Relaxed structures from a DFT study of F on P's site in GaP (F-43m)

They can include metastable forms and reference structures, such as a clean host or a free molecule. Learned potentials proposed many of the starting structures, and made any amorphous part.

A periodic cell (FGa64P63, charge -1, atomic moments summing to 0.6 μB), relaxed in r2SCAN with forces of up to 0.12 eV/Å left:
128
Lattice="-10.904 0 10.904 0 10.904 10.904 -10.904 10.904 0" pbc="T T T"
Ga -8.175 5.445 2.728
Ga -2.753 5.482 2.728
P -9.544 9.517 4.048
P -12.201 12.268 4.024
P -4.084 4.082 4.087
P -6.812 6.811 4.09
Ga -8.189 8.194 5.426
Ga -10.874 10.877 5.419
Ga -13.601 13.618 5.423
Ga -5.45 5.448 5.452
Ga 0 5.476 5.476
Ga -16.353 10.9 5.453
P -6.815 4.082 6.818
P -9.547 6.824 6.8
P -4.087 6.811 6.815
P -12.267 9.548 6.8
P -6.815 9.542 6.797
P -14.991 12.268 6.814
P -9.54 12.255 6.801
P -12.263 14.984 6.81
Ga -8.173 5.483 8.149
Ga -10.907 8.184 8.167
Ga -5.441 8.197 8.17
Ga -13.631 10.899 8.176
Ga -8.174 10.898 8.167
Ga -16.382 13.617 8.203
Ga -10.896 13.62 8.171
Ga -13.631 16.349 8.176
Ga -10.89 19.095 8.204
P -9.566 4.142 9.491
P -12.279 6.829 9.527
P -6.807 6.826 9.535
P -15.008 9.549 9.54
P -9.541 9.54 9.536
P -4.067 9.542 9.543
P -12.267 12.262 9.538
P -6.806 12.255 9.534
P -14.996 14.983 9.543
P -9.536 14.981 9.537
P -12.268 17.711 9.538
P -17.782 12.267 9.604
Ga -8.146 2.93 10.871
Ga -10.913 5.481 10.893
Ga -5.427 5.477 10.9
Ga -13.64 8.184 10.9
Ga -8.175 8.183 10.901
Ga -16.388 10.878 10.934
Ga -10.903 10.901 10.903
Ga -5.44 10.897 10.901
Ga -13.634 13.62 10.909
Ga -8.17 13.617 10.897
Ga -10.905 16.35 10.902
Ga -13.602 19.097 10.916
Ga -21.444 10.964 11.263
P -12.315 4.141 12.239
F -20.472 13.506 12.238
P -15.007 6.823 12.258
P -9.539 6.822 12.267
P -17.759 9.519 12.263
P -12.27 9.54 12.265
P -6.809 9.539 12.268
P -15.004 12.256 12.266
P -9.54 12.262 12.267
P -4.074 12.255 12.268
P -17.672 15.038 12.298
P -12.269 14.981 12.27
P -6.81 14.981 12.264
P -14.978 17.726 12.273
P -9.539 17.701 12.267
P -12.222 20.424 12.27
Ga -19.431 10.958 13.282
Ga -8.165 5.481 13.641
Ga -16.38 8.195 13.617
Ga -10.906 8.183 13.632
Ga -13.64 10.898 13.632
Ga -8.177 10.899 13.63
Ga -10.91 13.617 13.637
Ga -5.444 13.62 13.624
Ga -13.653 16.325 13.638
Ga -16.343 19.087 13.634
Ga -13.595 21.781 13.601
Ga -10.934 2.931 13.659
Ga -16.397 13.569 13.657
Ga -10.934 19.037 13.66
P -17.845 12.169 14.864
P -12.271 6.825 14.999
P -15.008 9.542 14.991
P -9.538 9.539 14.998
P -12.273 12.255 15.001
P -6.812 12.261 14.993
P -20.411 15.038 15.039
P -15.015 14.952 14.993
P -9.542 14.98 14.997
P -17.703 17.732 15.007
P -12.289 17.667 15.015
P -14.977 20.452 14.994
Ga -16.41 10.941 16.299
Ga -19.053 13.568 16.313
Ga -13.636 8.197 16.365
Ga -10.905 10.897 16.367
Ga -13.644 13.61 16.374
Ga -8.182 13.619 16.362
Ga -16.354 16.337 16.357
Ga -10.911 16.325 16.379
Ga -19.076 19.087 16.367
Ga -13.63 19.07 16.356
P -12.263 9.542 17.738
P -14.988 12.229 17.721
P -9.538 12.255 17.732
P -17.717 14.952 17.695
P -12.263 14.953 17.744
P -20.437 17.725 17.732
P -14.991 17.705 17.719
P -17.716 20.451 17.734
Ga -13.566 10.942 19.143
Ga -16.336 13.609 19.065
Ga -10.925 13.571 19.129
Ga -19.072 16.325 19.057
Ga -13.629 16.337 19.081
Ga -16.355 19.069 19.081
Ga -19.11 21.78 19.114
P -14.965 14.952 20.446
P -17.695 17.666 20.422
P -20.44 20.422 20.487
P -12.129 12.169 20.58
Ga -13.581 13.57 21.784
Ga -16.33 16.324 21.798
Ga -19.051 19.037 21.777

A periodic cell (FGa64P63, charge -2), relaxed in r2SCAN with forces of up to 0.10 eV/Å left:
128
Lattice="-10.904 0 10.904 0 10.904 10.904 -10.904 10.904 0" pbc="T T T"
Ga -2.737 5.453 2.719
P -12.203 12.248 4.039
P -4.08 4.071 4.089
P -6.812 6.8 4.091
P -9.521 9.511 4.064
Ga -8.201 8.175 5.435
Ga -10.864 10.852 5.425
Ga -13.597 13.607 5.428
Ga -5.452 5.439 5.452
Ga -2.735 8.191 5.456
Ga -10.902 16.386 5.486
P -6.815 4.071 6.824
P -9.547 6.801 6.819
P -4.09 6.805 6.814
P -12.269 9.536 6.806
P -6.817 9.534 6.792
P -9.541 12.248 6.804
P -14.991 12.263 6.816
P -12.265 14.984 6.816
Ga -8.185 5.452 8.168
Ga -10.907 8.17 8.171
Ga -5.449 8.191 8.17
Ga -13.632 10.891 8.177
Ga -8.174 10.888 8.164
Ga -16.38 13.606 8.21
Ga -10.896 13.615 8.17
Ga -13.626 16.355 8.181
P -9.583 4.104 9.495
P -12.277 6.813 9.531
P -6.813 6.812 9.536
P -15.003 9.536 9.54
P -9.543 9.533 9.54
P -4.072 9.538 9.534
P -6.812 12.25 9.534
P -12.27 12.26 9.539
P -14.992 14.983 9.542
P -9.541 14.981 9.537
P -12.264 17.719 9.544
P -17.769 12.247 9.603
Ga -8.16 2.888 10.867
Ga -10.911 5.458 10.897
Ga -13.636 8.171 10.901
Ga -8.176 8.173 10.902
Ga -16.384 10.853 10.944
Ga -10.906 10.896 10.902
Ga -5.439 10.89 10.896
Ga -13.639 13.615 10.912
Ga -8.172 13.617 10.896
Ga -5.435 16.33 10.894
Ga -16.323 16.383 10.906
Ga -10.903 16.354 10.905
Ga -13.58 19.123 10.924
Ga -21.434 11.157 11.264
P -12.313 4.105 12.226
P -12.19 20.467 12.245
P -14.991 6.803 12.261
P -9.541 6.81 12.267
P -17.748 9.516 12.289
P -12.268 9.532 12.266
P -6.813 9.536 12.267
P -15.004 12.248 12.268
P -4.076 12.248 12.264
P -9.542 12.259 12.266
P -17.67 15.031 12.277
P -12.271 14.98 12.267
P -6.812 14.977 12.266
P -14.972 17.737 12.268
P -9.54 17.708 12.268
F -20.345 13.62 12.374
Ga -19.432 11.029 13.288
Ga -16.376 8.178 13.607
Ga -10.905 8.173 13.633
Ga -13.643 10.888 13.635
Ga -8.177 10.898 13.631
Ga -10.912 13.617 13.636
Ga -5.44 13.613 13.62
Ga -13.648 16.336 13.636
Ga -19.076 16.36 13.635
Ga -8.179 16.35 13.629
Ga -16.347 19.081 13.632
Ga -13.588 21.77 13.593
Ga -10.942 2.898 13.657
Ga -16.403 13.569 13.654
Ga -10.924 19.07 13.651
P -17.839 12.172 14.874
P -12.273 6.813 14.995
P -15.017 9.535 14.99
P -9.541 9.537 14.994
P -12.274 12.249 14.996
P -6.812 12.259 14.995
P -20.433 15.036 15.047
P -15.016 14.959 14.982
P -9.542 14.976 14.996
P -17.713 17.724 14.998
P -12.279 17.681 15.005
P -14.979 20.447 14.991
Ga -16.424 10.951 16.288
Ga -19.058 13.569 16.31
Ga -10.912 10.89 16.369
Ga -13.654 13.608 16.363
Ga -8.187 13.613 16.367
Ga -16.361 16.334 16.351
Ga -10.914 16.33 16.373
Ga -19.08 19.081 16.364
Ga -13.631 19.066 16.353
Ga -16.352 21.798 16.358
P -12.274 9.539 17.736
P -15.016 12.232 17.696
P -9.543 12.247 17.732
P -17.729 14.96 17.697
P -12.276 14.96 17.726
P -20.442 17.737 17.74
P -14.998 17.703 17.714
P -17.719 20.446 17.73
Ga -13.609 10.962 19.103
Ga -16.349 13.608 19.058
Ga -10.961 13.559 19.11
Ga -19.075 16.336 19.064
Ga -13.635 16.335 19.077
Ga -21.788 19.121 19.129
Ga -16.359 19.066 19.081
Ga -19.116 21.767 19.122
P -14.985 14.96 20.437
P -17.707 17.681 20.434
P -12.191 12.159 20.52
P -20.464 20.461 20.516
Ga -13.601 13.559 21.75
Ga -19.06 19.07 21.788

A periodic cell (FGa64P63, charge -2), relaxed in r2SCAN:
128
Lattice="-10.904 0 10.904 0 10.904 10.904 -10.904 10.904 0" pbc="T T T"
Ga -2.744 5.463 2.72
P -12.204 12.247 4.035
P -4.082 4.073 4.089
P -6.812 6.806 4.09
P -9.519 9.526 4.05
Ga -8.2 8.188 5.426
Ga -10.863 10.855 5.423
Ga -13.599 13.607 5.425
Ga -5.453 5.443 5.451
Ga -10.899 16.374 5.478
P -6.814 4.073 6.822
P -9.545 6.812 6.813
P -4.088 6.804 6.815
P -12.267 9.538 6.807
P -6.812 9.536 6.794
P -9.537 12.248 6.806
P -14.991 12.262 6.815
P -12.264 14.98 6.812
Ga -8.183 5.462 8.16
Ga -10.906 8.172 8.173
Ga -5.446 8.191 8.172
Ga -13.631 10.893 8.177
Ga -8.17 10.888 8.167
Ga -16.381 13.606 8.208
Ga -10.894 13.614 8.169
Ga -13.627 16.35 8.181
P -9.573 4.113 9.488
P -12.273 6.814 9.536
P -6.811 6.812 9.538
P -15.002 9.539 9.541
P -9.541 9.533 9.541
P -4.067 9.537 9.537
P -6.808 12.25 9.536
P -12.268 12.26 9.54
P -14.994 14.98 9.543
P -9.538 14.979 9.538
P -12.265 17.714 9.542
P -17.773 12.246 9.601
Ga -8.152 2.894 10.865
Ga -10.908 5.454 10.899
Ga -13.635 8.173 10.901
Ga -8.175 8.173 10.904
Ga -16.386 10.857 10.944
Ga -10.905 10.897 10.903
Ga -5.437 10.889 10.897
Ga -13.637 13.614 10.913
Ga -8.17 13.616 10.897
Ga -16.33 16.373 10.909
Ga -10.902 16.352 10.904
Ga -13.587 19.111 10.926
Ga -21.443 11.129 11.253
P -12.318 4.113 12.236
P -12.2 20.456 12.243
P -14.996 6.814 12.262
P -9.54 6.808 12.268
P -17.762 9.533 12.29
P -12.267 9.534 12.266
P -6.812 9.535 12.268
P -15.002 12.249 12.27
P -4.074 12.247 12.265
P -9.54 12.259 12.267
F -20.426 13.64 12.29
P -17.669 15.02 12.289
P -12.269 14.98 12.268
P -6.81 14.978 12.266
P -14.979 17.728 12.269
P -9.538 17.706 12.267
Ga -19.429 11.074 13.294
Ga -16.383 8.192 13.606
Ga -10.904 8.173 13.632
Ga -13.641 10.889 13.636
Ga -8.176 10.897 13.631
Ga -10.911 13.617 13.636
Ga -5.44 13.613 13.62
Ga -13.645 16.337 13.637
Ga -19.076 16.357 13.635
Ga -8.177 16.351 13.63
Ga -16.347 19.078 13.633
Ga -10.922 19.071 13.648
Ga -13.59 21.765 13.592
Ga -10.94 2.901 13.664
Ga -16.39 13.567 13.668
P -17.815 12.172 14.895
P -12.269 6.812 14.996
P -15.012 9.536 14.994
P -9.538 9.534 14.994
P -12.271 12.25 14.998
P -6.811 12.259 14.995
P -20.419 15.023 15.047
P -15.007 14.964 14.99
P -9.542 14.977 14.997
P -17.711 17.72 14.998
P -12.276 17.684 15.004
P -14.979 20.444 14.991
Ga -16.403 10.956 16.306
Ga -19.042 13.566 16.322
Ga -13.635 8.191 16.361
Ga -10.909 10.889 16.369
Ga -13.646 13.612 16.368
Ga -8.186 13.613 16.366
Ga -16.356 16.337 16.355
Ga -10.911 16.335 16.373
Ga -19.077 19.078 16.362
Ga -13.627 19.066 16.354
Ga -16.352 21.797 16.357
P -12.269 9.537 17.739
P -14.999 12.237 17.711
P -9.541 12.248 17.732
P -17.72 14.963 17.704
P -12.268 14.963 17.73
P -20.439 17.727 17.731
P -14.992 17.704 17.718
P -17.717 20.443 17.729
Ga -13.596 10.96 19.114
Ga -16.342 13.611 19.065
Ga -10.952 13.563 19.112
Ga -19.073 16.336 19.066
Ga -13.629 16.337 19.081
Ga -21.784 19.107 19.12
Ga -16.356 19.066 19.083
Ga -19.117 21.763 19.117
P -14.979 14.963 20.443
P -17.706 17.683 20.434
P -12.181 12.164 20.529
P -20.464 20.449 20.503
Ga -13.596 13.562 21.759
Ga -16.338 16.333 21.8
Ga -19.06 19.072 21.789

A periodic cell (FGa27P26, charge -2), relaxed in r2SCAN with forces of up to 0.23 eV/Å left:
54
Lattice="-8.178 0 8.178 0 8.178 8.178 -8.178 8.178 0" pbc="T T T"
Ga -7.892 8.475 0.662
Ga -5.769 8.129 2.371
Ga -2.685 5.402 2.716
P -4.061 4.039 4.095
P -6.806 6.732 4.103
P -9.524 9.481 4.084
Ga -5.438 5.43 5.44
Ga -8.176 8.084 5.441
Ga -10.861 10.868 5.465
P -6.817 4.049 6.781
P -9.554 6.744 6.803
P -4.057 6.807 6.784
P -6.816 9.486 6.784
P -9.495 12.255 6.822
P -12.254 9.504 6.866
Ga -5.251 2.966 8.098
Ga -2.715 10.813 8.099
Ga -8.18 5.392 8.166
Ga -10.893 8.087 8.214
Ga -5.441 8.138 8.161
Ga -8.15 10.861 8.181
Ga -10.778 13.728 8.167
P -9.567 4.029 9.478
P -12.234 6.711 9.546
P -6.803 6.755 9.53
P -9.522 9.486 9.544
P -4.077 9.481 9.55
P -6.805 12.226 9.562
P -12.104 12.37 9.554
P -9.475 14.996 9.625
F -14.486 10.781 9.672
Ga -8.185 2.489 10.574
Ga -8.162 8.117 10.917
Ga -10.941 10.812 10.915
Ga -5.443 10.85 10.917
Ga -13.647 13.554 10.925
Ga -8.204 13.547 10.973
Ga -10.926 16.276 10.956
P -12.414 9.393 12.087
P -15.088 12.163 12.184
P -9.539 6.78 12.279
P -6.808 9.485 12.299
P -9.554 12.145 12.306
P -12.311 14.934 12.322
Ga -13.659 10.824 13.499
Ga -10.929 8.252 13.563
Ga -10.93 13.531 13.639
Ga -8.229 10.771 13.709
Ga -16.296 13.646 13.659
Ga -13.67 16.294 13.716
P -12.321 12.152 14.949
P -9.484 9.361 15.096
P -15.033 15.057 15.161
Ga -13.61 13.586 16.326

A periodic cell (FGa64P63, charge -1, atomic moments summing to 0.6 μB), relaxed in r2SCAN with forces of up to 0.11 eV/Å left:
128
Lattice="-10.904 0 10.904 0 10.904 10.904 -10.904 10.904 0" pbc="T T T"
Ga -2.75 5.479 2.729
P -12.201 12.271 4.025
P -4.085 4.082 4.087
P -6.814 6.808 4.088
P -9.546 9.514 4.053
Ga -8.189 8.191 5.428
Ga -10.876 10.878 5.419
Ga -13.602 13.621 5.425
Ga -5.451 5.449 5.451
Ga -0.003 5.483 5.481
Ga -16.352 10.901 5.454
P -6.815 4.082 6.817
P -9.547 6.822 6.803
P -4.088 6.811 6.814
P -12.269 9.549 6.799
P -6.816 9.545 6.795
P -14.991 12.271 6.814
P -9.542 12.256 6.801
P -12.264 14.987 6.812
Ga -8.173 5.479 8.151
Ga -10.907 8.185 8.166
Ga -5.441 8.2 8.166
Ga -13.632 10.901 8.175
Ga -8.176 10.899 8.167
Ga -16.381 13.62 8.204
Ga -10.897 13.621 8.171
Ga -13.629 16.354 8.178
P -9.571 4.138 9.493
P -12.281 6.831 9.526
P -6.807 6.827 9.532
P -15.007 9.549 9.539
P -9.542 9.54 9.537
P -4.069 9.545 9.541
P -12.268 12.264 9.538
P -6.807 12.255 9.534
P -14.994 14.987 9.542
P -9.537 14.981 9.537
P -12.265 17.714 9.542
P -17.782 12.27 9.605
Ga -8.147 2.933 10.873
Ga -10.915 5.483 10.891
Ga -5.422 5.483 10.898
Ga -13.64 8.185 10.9
Ga -8.175 8.182 10.901
Ga -16.387 10.879 10.931
Ga -10.905 10.902 10.902
Ga -5.441 10.898 10.901
Ga -13.636 13.621 10.909
Ga -8.171 13.618 10.897
Ga -10.904 16.349 10.903
Ga -13.601 19.101 10.915
Ga -21.448 10.967 11.26
P -12.313 4.138 12.234
P -15.004 6.822 12.259
P -9.54 6.821 12.266
P -17.755 9.516 12.261
P -12.269 9.54 12.265
P -6.811 9.54 12.268
P -15.005 12.256 12.265
P -9.54 12.262 12.267
P -4.075 12.256 12.268
F -20.424 13.503 12.286
P -17.669 15.046 12.294
P -12.27 14.982 12.27
P -6.81 14.981 12.263
P -14.976 17.73 12.273
P -9.54 17.701 12.267
P -12.222 20.427 12.27
Ga -19.436 10.951 13.277
Ga -8.165 5.483 13.641
Ga -16.379 8.192 13.617
Ga -10.906 8.182 13.632
Ga -13.64 10.899 13.631
Ga -8.176 10.902 13.631
Ga -10.91 13.619 13.636
Ga -5.444 13.62 13.623
Ga -13.653 16.327 13.638
Ga -8.177 16.348 13.63
Ga -16.343 19.09 13.633
Ga -13.595 21.784 13.601
Ga -10.933 2.934 13.659
Ga -16.399 13.574 13.652
Ga -10.933 19.038 13.659
P -17.854 12.177 14.856
P -12.273 6.826 14.999
P -15.011 9.544 14.99
P -9.539 9.54 14.996
P -12.273 12.255 14.999
P -6.811 12.264 14.995
P -20.416 15.046 15.041
P -15.016 14.955 14.992
P -9.543 14.981 14.997
P -17.704 17.735 15.006
P -12.288 17.668 15.015
P -14.976 20.454 14.994
Ga -16.418 10.945 16.291
Ga -19.059 13.574 16.311
Ga -13.639 8.198 16.364
Ga -10.905 10.899 16.366
Ga -13.646 13.611 16.371
Ga -8.183 13.62 16.362
Ga -16.355 16.339 16.355
Ga -10.911 16.327 16.379
Ga -19.077 19.09 16.367
Ga -13.63 19.07 16.356
P -12.264 9.544 17.737
P -14.993 12.229 17.716
P -9.538 12.255 17.732
P -17.718 14.954 17.694
P -12.266 14.954 17.742
P -20.436 17.73 17.734
P -14.992 17.706 17.718
P -17.716 20.453 17.734
Ga -13.57 10.945 19.14
Ga -16.339 13.61 19.064
Ga -10.928 13.571 19.124
Ga -19.072 16.326 19.058
Ga -13.63 16.339 19.08
Ga -21.795 19.1 19.109
Ga -16.355 19.07 19.081
Ga -19.109 21.783 19.115
P -14.968 14.954 20.444
P -17.696 17.667 20.423
P -20.439 20.425 20.487
P -12.133 12.172 20.577
Ga -13.586 13.57 21.782
Ga -16.331 16.325 21.799
Ga -19.051 19.037 21.778

A periodic cell (FGa27P26, charge -1, atomic moments summing to 0.5 μB), relaxed in r2SCAN with forces of up to 0.27 eV/Å left:
54
Lattice="-8.178 0 8.178 0 8.178 8.178 -8.178 8.178 0" pbc="T T T"
F -7.323 9.504 2.433
Ga -2.718 0.049 2.676
Ga -8.179 5.58 2.681
Ga -0.195 2.859 2.984
P -6.789 6.919 4.037
P -4.13 4.138 4.076
P -9.687 9.576 4.202
Ga -8.203 2.805 5.403
Ga -8.188 8.212 5.428
Ga -2.847 2.797 5.528
Ga -5.507 5.482 5.455
P -9.518 6.803 6.79
P -4.122 6.858 6.798
P -12.326 9.507 6.796
P -6.844 9.587 6.805
P -9.585 12.331 6.823
P -6.8 4.02 6.86
Ga -7.924 0.353 8.101
Ga -10.897 8.185 8.116
Ga -8.166 5.425 8.159
Ga -2.751 5.531 8.206
Ga -5.477 8.221 8.16
Ga -8.212 10.957 8.164
Ga -13.952 10.385 8.318
P -12.395 12.188 9.446
P -9.56 4.084 9.545
P -6.841 6.843 9.513
P -12.291 6.87 9.495
P -9.575 9.577 9.507
P -4.115 9.589 9.523
P -6.836 12.334 9.505
P -9.439 15.18 9.461
Ga -5.466 5.442 10.829
Ga -13.674 8.424 10.75
Ga -10.949 5.505 10.884
Ga -8.208 8.219 10.868
Ga -10.945 10.986 10.857
Ga -5.486 10.959 10.875
P -9.583 6.869 12.245
P -12.289 9.619 12.241
P -6.835 9.573 12.223
P -9.539 12.342 12.189
P -12.263 14.988 12.171
P -15.01 12.348 12.298
Ga -5.442 8.171 13.532
Ga -8.227 5.537 13.644
Ga -10.955 8.238 13.606
Ga -13.65 10.947 13.624
Ga -10.901 13.671 13.575
P -9.568 9.605 14.927
P -14.987 15.048 14.944
P -12.268 12.317 14.958
Ga -10.925 10.931 16.317
Ga -13.639 13.682 16.308

A periodic cell (FGa27P26, charge -1, net moment 1 μB), relaxed in HSE06 with forces of up to 0.14 eV/Å left:
54
Lattice="-8.178 0 8.178 0 8.178 8.178 -8.178 8.178 0" pbc="T T T"
Ga -5.834 8.236 2.405
Ga -10.895 8.151 2.745
Ga -2.789 5.496 2.762
P -4.116 4.078 4.113
P -6.85 6.796 4.078
P -9.517 9.552 4.081
Ga -5.47 5.493 5.442
Ga -5.432 10.822 5.434
Ga -13.666 8.151 5.515
Ga -8.182 8.153 5.458
Ga -10.928 10.901 5.483
Ga -8.199 13.663 5.528
P -6.869 4.14 6.792
P -9.587 6.823 6.824
P -4.097 6.82 6.842
P -6.834 9.52 6.835
P -12.33 9.552 6.896
P -9.554 12.247 6.855
Ga -5.441 2.938 8.175
Ga -8.216 5.478 8.198
Ga -10.953 8.153 8.231
Ga -5.465 8.168 8.207
Ga -2.686 10.822 8.179
Ga -8.195 10.877 8.217
Ga -5.439 13.567 8.18
Ga -10.881 13.664 8.211
Ga -15.993 8.244 8.589
P -9.62 4.136 9.543
F -15.054 10.778 9.534
P -12.335 6.8 9.562
P -6.83 6.803 9.576
P -9.575 9.519 9.58
P -4.093 9.519 9.576
P -6.835 12.237 9.578
P -12.234 12.303 9.613
P -9.513 14.978 9.588
Ga -8.203 8.164 10.944
Ga -5.475 10.875 10.937
Ga -8.234 2.934 10.969
Ga -10.978 10.822 10.98
Ga -8.233 13.568 10.972
Ga -13.633 13.652 10.957
P -12.408 9.397 12.182
P -9.57 6.823 12.317
P -6.837 9.517 12.316
P -9.575 12.179 12.325
P -12.261 14.999 12.328
P -14.977 12.301 12.356
Ga -10.918 8.255 13.674
Ga -8.229 10.822 13.726
Ga -10.923 13.576 13.664
P -12.264 12.181 15.013
P -14.997 14.973 15.072
P -9.425 9.396 15.164

A periodic cell (FGa27P26, charge -2), relaxed in HSE06:
54
Lattice="-8.178 0 8.178 0 8.178 8.178 -8.178 8.178 0" pbc="T T T"
Ga -0.078 0.377 0.309
Ga -7.846 10.073 2.408
Ga -8.209 5.471 2.757
Ga -5.748 8.538 2.832
P -9.483 9.435 4.032
P -4.068 4.109 4.051
P -6.831 6.801 4.135
Ga -2.568 2.763 5.294
Ga -5.452 5.446 5.439
Ga -8.224 8.106 5.517
Ga -13.66 8.173 5.497
Ga -2.711 8.165 5.465
P -12.076 9.541 6.624
P -6.825 4.078 6.802
P -4.091 6.798 6.827
P -6.826 9.521 6.825
P -9.501 12.28 6.796
P -9.573 6.753 6.897
Ga -5.206 2.801 7.899
Ga -10.911 2.787 8.211
Ga -13.676 5.587 8.22
Ga -10.948 8.179 8.209
Ga -5.466 8.159 8.196
Ga -8.169 10.906 8.187
Ga -10.895 13.606 8.184
Ga -8.221 5.358 8.256
F -14.196 9.449 8.509
P -12.268 12.219 9.546
P -6.825 6.772 9.556
P -12.398 6.986 9.638
P -9.536 9.537 9.552
P -4.098 9.525 9.555
P -6.83 12.298 9.558
P -9.584 14.977 9.553
P -9.456 3.945 9.661
Ga -10.911 5.488 10.814
Ga -8.184 8.154 10.918
Ga -10.907 10.871 10.945
Ga -5.459 10.909 10.9
Ga -13.7 13.529 10.939
Ga -10.966 16.284 10.945
P -15.095 12.11 12.177
P -9.545 6.793 12.275
P -6.823 9.541 12.27
P -9.566 12.276 12.294
P -12.347 14.93 12.295
P -12.251 9.553 12.354
Ga -8.212 10.883 13.638
Ga -13.65 10.958 13.642
Ga -16.27 13.648 13.627
Ga -10.952 13.614 13.677
P -9.606 9.566 15
P -12.335 12.314 15.067
P -15.095 15.147 15.11

A periodic cell (FGa27P26, charge -3, net moment 1 μB), relaxed in HSE06 with forces of up to 0.46 eV/Å left:
54
Lattice="-8.178 0 8.178 0 8.178 8.178 -8.178 8.178 0" pbc="T T T"
Ga -8.13 8.508 0.385
Ga -5.452 2.738 2.725
Ga -5.838 8.512 2.696
P -9.429 9.457 3.965
P -4.061 4.118 4.054
P -6.841 6.786 4.127
Ga -2.534 2.749 5.255
Ga -5.472 5.443 5.437
Ga -8.224 8.111 5.483
Ga -13.651 8.167 5.503
P -12.058 9.561 6.607
P -6.836 4.069 6.822
P -4.094 6.79 6.819
P -6.83 9.526 6.811
P -9.513 12.292 6.788
P -9.563 6.756 6.883
Ga -5.191 2.825 7.892
Ga -10.866 2.778 8.215
Ga -13.657 5.573 8.204
Ga -10.952 8.169 8.2
Ga -5.456 8.172 8.184
Ga -8.178 10.914 8.174
Ga -10.911 13.6 8.198
Ga -8.23 5.36 8.269
F -14.108 9.394 8.469
P -6.82 6.787 9.548
P -9.542 9.534 9.547
P -12.397 6.978 9.629
P -4.085 9.53 9.557
P -12.291 12.212 9.561
P -6.828 12.293 9.551
P -9.59 14.951 9.552
P -9.468 3.979 9.683
Ga -15.968 10.215 10.499
Ga -10.925 5.512 10.794
Ga -8.191 8.153 10.923
Ga -8.225 13.63 10.944
Ga -10.939 16.281 10.939
Ga -10.938 10.842 10.957
Ga -13.713 13.541 10.954
P -15.115 12.159 12.199
P -9.554 6.798 12.283
P -12.312 9.505 12.309
P -6.817 9.537 12.275
P -9.57 12.233 12.302
P -12.33 14.934 12.293
Ga -10.896 8.205 13.638
Ga -13.657 10.957 13.604
Ga -16.253 13.676 13.646
Ga -8.223 10.85 13.672
Ga -10.948 13.598 13.678
P -9.563 9.506 15.053
P -12.323 12.276 15.063
P -15.084 15.141 15.112

A periodic cell (FGa27P26, charge -4), relaxed in HSE06 with forces of up to 0.13 eV/Å left:
54
Lattice="-8.178 0 8.178 0 8.178 8.178 -8.178 8.178 0" pbc="T T T"
Ga -8.202 8.31 0.269
Ga -5.441 2.742 2.741
Ga -5.736 8.325 2.727
P -9.283 9.485 3.825
P -4.023 4.102 4.058
P -6.795 6.682 4.162
Ga -10.659 10.839 5.206
Ga -8.195 8.115 5.419
Ga -8.215 2.696 5.537
Ga -5.438 5.338 5.508
Ga -10.939 5.464 5.492
Ga -13.542 8.287 5.548
P -12.083 9.74 6.637
P -9.508 12.283 6.746
P -4.104 6.793 6.822
P -6.836 9.535 6.798
P -6.846 4.051 6.91
P -9.569 6.831 6.851
Ga -10.994 8.279 8.092
Ga -10.976 13.509 8.15
Ga -10.867 2.822 8.244
Ga -8.278 5.425 8.225
Ga -13.645 5.564 8.196
Ga -5.473 8.181 8.191
Ga -8.194 10.922 8.166
F -13.81 9.315 8.345
Ga -6.094 2.883 8.819
P -9.567 9.556 9.541
P -6.817 12.284 9.544
P -9.631 14.85 9.513
P -6.833 6.81 9.564
P -12.347 6.97 9.578
P -4.077 9.531 9.558
P -12.363 12.225 9.577
P -9.482 4.051 9.683
Ga -15.772 9.887 10.29
Ga -10.928 5.52 10.799
Ga -8.198 8.197 10.927
Ga -10.983 10.873 10.941
Ga -8.225 13.599 10.943
Ga -10.874 16.294 10.916
Ga -13.669 13.612 11.011
P -15.124 12.253 12.225
P -9.566 6.833 12.29
P -12.344 9.524 12.309
P -6.813 9.557 12.299
P -9.585 12.222 12.315
P -12.295 15.016 12.303
Ga -10.925 8.231 13.638
Ga -13.694 11.004 13.595
Ga -16.252 13.712 13.658
P -12.309 12.288 15.041
P -9.592 9.518 15.062
P -15.026 15.153 15.08

A periodic cell (FGa27P26, charge -1, net moment 1 μB), relaxed in DD-RSH-CAM with forces of up to 0.12 eV/Å left:
54
Lattice="-8.178 0 8.178 0 8.178 8.178 -8.178 8.178 0" pbc="T T T"
Ga -2.794 5.495 2.764
P -4.11 4.078 4.125
P -6.849 6.807 4.067
P -9.509 9.551 4.071
Ga -5.47 5.495 5.44
Ga -5.442 10.817 5.436
Ga -8.181 8.149 5.459
Ga -10.924 10.888 5.486
Ga -8.199 13.666 5.532
P -6.867 4.133 6.788
P -9.585 6.825 6.828
P -4.087 6.817 6.83
P -6.837 9.515 6.846
P -12.342 9.555 6.901
P -9.559 12.254 6.852
Ga -5.468 2.913 8.203
Ga -8.213 5.471 8.196
Ga -10.955 8.152 8.229
Ga -5.46 8.155 8.204
Ga -2.687 10.818 8.187
Ga -8.197 10.884 8.214
Ga -5.432 13.565 8.176
Ga -10.878 13.668 8.211
Ga -15.994 8.269 8.586
P -9.618 4.136 9.545
F -15.042 10.785 9.55
P -12.344 6.812 9.565
P -6.836 6.806 9.577
P -9.564 9.514 9.573
P -4.103 9.518 9.578
P -6.835 12.247 9.574
P -12.231 12.303 9.614
P -9.499 14.987 9.586
Ga -14.017 8.265 10.578
Ga -8.209 2.913 10.946
Ga -5.472 10.888 10.938
Ga -10.895 16.327 10.919
Ga -8.205 8.156 10.952
Ga -10.975 10.814 10.971
Ga -13.634 13.649 10.955
Ga -8.236 13.563 10.978
P -12.425 9.396 12.168
P -9.579 6.817 12.323
P -6.829 9.519 12.309
P -9.586 12.171 12.33
P -12.261 14.999 12.325
P -14.977 12.304 12.356
Ga -10.919 8.27 13.669
Ga -8.226 10.816 13.722
Ga -10.923 13.578 13.665
Ga -13.666 16.326 13.693
P -12.259 12.172 15.005
P -15.001 14.983 15.085
P -9.416 9.395 15.175
